Simulation summary

tetragonal K2RbNaOI2 in No. 107 by SCAN+rVV10 -> volume 33.2 Å^3/atom
rhombohedral Cd5S2SeTe2 in No. 160 by DFT-LDA -> volume 28.5 Å^3/atom
antifluorite Ca2Ge by r2SCAN+D3(BJ) -> volume 30.3 Å^3/atom; vs observed: Ca2Ge (P63mc): volume 31.39 Å³/atom (diffraction)
Fr2RbH3 in I4/mmm by LDA+SOC -> volume 27.9 Å^3/atom